Computed values

1. YAu4Cu2 (space group I4/mmm): r2SCAN E_f -0.42 eV per atom
2. barium ruthenium oxide Ba2Ru2O7 (space group Fd-3m), at the lattice parameters of Ca2Ru2O7: PBEsol+DMFT largest local d moment surviving at long times in the paramagnet 0.489 Bohr magnetons, instantaneous d-shell moment (maximum over sites) 1.730 Bohr magnetons, quasiparticle mass enhancement 1.276
3. ScPtAuCu (space group Pmmm), +2.25% biaxial strain in the (001) plane: HSE12s density of states N(E) averaged over approximately EF ± 0.2 eV 0.417 states/eV per atom, average band velocity magnitude at EF 5.985 10⁵ m/s
4. ScTaNb (space group P3m1): HSE06 density of states N(E) averaged over approximately EF ± 0.2 eV 0.897 states/eV per atom, average band velocity magnitude at EF 3.764 10⁵ m/s
5. cesium indium arsenide Cs3In3As2 (space group R-3m): MACE-MPA-0 (machine-learned potential) elastic stiffness constant C44 8.88 GPa, VRH Poisson's ratio 0.254, polycrystalline longitudinal sound velocity 2.269 km s⁻¹, vt (polycrystal) 1.304 km s⁻¹, Debye temperature derived from elastic moduli 128.0 K
6. Mg2Hg3ZnS6 (space group P3m1), at 0.5 GPa: r2SCAN hole effective mass (harmonic mean over directions) 0.392 mₑ
7. Pd6NiAl2 (space group Fmmm): PBEsol theoretical energy gap 0.00 eV
8. HfTa2AlC3 (space group R3m): PBEsol E_f -0.50 eV per atom
9. C10H8Br2F2N2Pd (space group P-1), pressure: 1 GPa: HSE06 average electron effective mass 1.56 mₑ
10. BaHfN2O8 (space group P-3m1): HSE06 strong-absorption edge at α = 10 × 10⁴ cm⁻¹ 6.320 eV, reflectivity at 589 nm 7.449 %, real part of the complex refractive index at 589 nm 1.751, imaginary part of the refractive index at 589 nm 0.000, real part of the complex refractive index at 193 nm 2.180, imaginary part of the refractive index at 193 nm 0.196
11. Hf2MnCo3 intermetallic (space group R-3m), (0001)-plane biaxial strain: -0.5%: PBEsol density of states N(E) averaged over approximately EF ± 0.2 eV 1.143 states/eV per atom, spin polarization near the Fermi level 7.38 %, largest local magnetic moment (spin contribution) 1.812 Bohr magnetons, orbital moment of the most magnetic element -0.001 Bohr magnetons, E(ε) − E(0) 0.726 meV atom⁻¹, mean in-plane stress (negative in compression) -1.729 GPa
12. C14H14N4O6 (space group P-1): HSE06+D3(BJ) E_f -0.39 eV per atom
13. titanium indium carbide Ti8InC4 (space group I4/m): PBEsol V/N 13.4 Å3/atom
14. molybdenum sulfide MoS2 (space group R-3m): RPA@r2SCAN E_f -0.75 eV per atom [measured: MoS2 (P63/mmc): formation enthalpy -275.4 kJ/mol (298 K)]
15. Nb4AlSn intermetallic (space group I422): r2SCAN elastic stiffness constant C33 246.1 GPa, elastic stiffness constant C44 74.92 GPa, VRH Poisson's ratio 0.319, polycrystalline longitudinal sound velocity 5.654 km s⁻¹, vt (polycrystal) 2.914 km s⁻¹, Debye temperature derived from elastic moduli 366.9 K
16. indium antimonide InSb (space group P63/mmc), pressure: 1 GPa: MVS density of states N(E) averaged over approximately EF ± 0.2 eV 0.395 states/eV per atom
17. manganese tungsten boride MnWB (space group P4/mbm): HSE06 (remark: doubtful) frequency of the lowest Γ-point optical mode (negative values denote imaginary frequencies) 115.8 cm^-1
18. niobium iodide NbI5 (space group P-1), pressure: 8 GPa: r2SCAN+D3(BJ) hole effective mass (harmonic mean over directions) 0.306 mₑ
19. Co4HfIn4Pt4Zr3 (space group P-43m), spin-parallel state: PBEsol V/N 16.4 Å3/atom
20. HfS2SnTe2 (space group P-3m1): rev-vdW-DF2 density of states N(E) averaged over approximately EF ± 0.2 eV 0.213 states/eV per atom
21. rutile MgF2 (space group P42/mnm), +1% biaxial strain in the (110) plane: TM theoretical energy gap 6.93 eV [measured: unstrained MgF2 (P42/mnm): band gap 12.2 eV]
22. Ta2Pd4Au3 intermetallic (space group C2/m): HSE06 theoretical energy gap 0.00 eV
23. zirconium nickel sulfide Zr2NiS4 (space group Cm), uniaxial [010] strain of -1.5%: HSE06 theoretical direct band gap 0.672 eV
24. Fe2Mn intermetallic (space group Immm): optB86b-vdW (remark: not the ground state; doubtful) density of states N(E) averaged over approximately EF ± 0.2 eV 1.333 states/eV per atom, average band velocity magnitude at EF 2.935 10⁵ m/s, spin polarization near the Fermi level -8.95 %, largest local magnetic moment (spin contribution) 1.336 Bohr magnetons
25. C3H20N4O10 (space group Fmm2): r2SCAN+D3(BJ) unit-cell edge length a 6.975 angstrom, unit-cell edge length b 15.76 angstrom, c lattice constant 10.49 angstrom, D_calc 1.568 g/cm^3, mean nearest-neighbor separation 1.091 angstrom [measured: a = 7.192, b = 15.891, c = 10.491 Å (diffraction, on the paper's own axes)]
26. USb2 (space group P4/nmm), +1.5% uniaxial strain along [100], other dimensions held: SevenNet-0 (machine-learned potential) E(ε) − E(0) 1.931 meV atom⁻¹, axial stress under uniaxial loading (tensile positive) 1.508 GPa
27. PtNi8 intermetallic (space group I4/mmm), ferromagnetic order: r2SCAN+rVV10 V/N 11.0 Å3/atom
28. Au9Li2Cu (space group Cmmm): PBEsol density of states N(E) averaged over approximately EF ± 0.4 eV 0.268 states/eV per atom, isotropic shear modulus μ (Hill approximation) 30.24 GPa, Hill Young's modulus EH 84.21 GPa, VRH Poisson's ratio 0.393, polycrystalline longitudinal sound velocity 3.235 km s⁻¹, vt (polycrystal) 1.360 km s⁻¹
29. Ni2Ge2TeSe (space group P21): PET-OMat-S (machine-learned potential) frequency of the lowest Γ-point optical mode (negative values denote imaginary frequencies) 76.84 cm^-1
30. As2Ba3S8 (space group P-3m1), (0001)-plane biaxial strain: +0.75%: HSE06 theoretical energy gap 2.35 eV
31. tungsten molybdenum oxide W3MoO12 (space group I4mm), pressure: 3 GPa: mTASK theoretical direct band gap 1.107 eV
32. TaCu4Al3 intermetallic (space group P4/mmm): HSE06 bulk modulus B 140 GPa